Calculations on GaAlB2P4 (space group Amm2) with r²SCAN yield an atomic volume of 15.7 Å3/atom.

In the lab, unstrained SrCO3 (Pnma) shows a volume of 12.84 Å³/atom (diffraction). Calculations on strontium carbonate (SrCO3) (space group R3m) (-1% uniaxial strain along [1-100]) with r²SCAN yield an atomic volume of 12.8 Å3/atom.

Calculations on titanium orthosilicate (TiSiO4) (space group I41/a) with SevenNet-0 (machine-learned potential) yield an atomic volume of 9.1 Å3/atom.

With LDA, we obtain for TiHf2Se3S3 (space group P1) (at 3 GPa) an atomic volume of 19.9 Å3/atom.

Calculations on magnesium nickel oxide (MgNiO2) (space group Pmmm) (-3% uniaxial strain along [001]) with AM05 yield an atomic volume of 8.8 Å3/atom.

Calculations on magnesium mercury oxide (Mg2HgO3) (space group P4/nmm) with PET-OMat-S (machine-learned potential) yield an atomic volume of 12.0 Å3/atom.

Calculations on zinc hafnium oxide (Zn2HfO4) (space group Imma) with r²SCAN yield an atomic volume of 11.7 Å3/atom.

Calculations on GaBNAs (space group P-6m2) (at 1 GPa) with HSE06+D3 yield an atomic volume of 15.9 Å3/atom.

With r²SCAN, we obtain for CsK2YNb2O8 (space group P-3m1) an atomic volume of 18.4 Å3/atom.

Calculations on PtIrGe2 (space group Pmc21) with HSE yield an atomic volume of 15.8 Å3/atom.

Calculations on magnesium zinc germanide (Mg3ZnGe8) (space group R-3m) with GGA-PBEsol yield an atomic volume of 20.3 Å3/atom.

With MACE-MPA-0 (machine-learned potential), we obtain for the Ir-Pt compound Ir3Pt (space group R-3m) an atomic volume of 14.6 Å3/atom.

As measured, GaNbO4 (C2) has a volume of 12.59 Å³/atom (diffraction). Calculations on gallium orthoniobate (GaNbO4) (space group F-43m) with r²SCAN yield an atomic volume of 25.0 Å3/atom.

With LDA, we obtain for SnZn2SiAs3P (space group P1) an atomic volume of 21.8 Å3/atom.

With MACE-MPA-0 (machine-learned potential), we obtain for calcium hafnium niobium nitride (Ca2HfNbN4) (space group P2/m) an atomic volume of 12.8 Å3/atom.

Calculations on MgSe (space group R3m) with LDA yield an atomic volume of 25.3 Å3/atom.

With r²SCAN, we obtain for AlGa2B2P5 (space group R3m) an atomic volume of 16.8 Å3/atom.

With GGA-PBEsol, we obtain for NbCoPdSi2 (space group I-4m2) an atomic volume of 13.7 Å3/atom.

Calculations on Na2ThBr3Cl3 (space group P31m) with LDA yield an atomic volume of 28.4 Å3/atom.

With LDA, we obtain for InNa2PS4 (space group I-42m) an atomic volume of 22.8 Å3/atom.

Calculations on cesium potassium bromide (CsK2Br3) (space group Immm) (at 4 GPa) with GGA-PBEsol yield an atomic volume of 32.6 Å3/atom.

As measured, Ag (Fm-3m) has a volume of 17.05 Å³/atom (293 K, diffraction). Calculations on metallic silver (Ag) with HSEsol+SOC yield an atomic volume of 16.8 Å3/atom.

Calculations on In2TlAl2Sb5 (space group Imm2) (at 6 GPa) with GGA-PBEsol yield an atomic volume of 29.4 Å3/atom.

Calculations on SrCaPbSnO6 (space group Pc) with r²SCAN yield an atomic volume of 13.5 Å3/atom.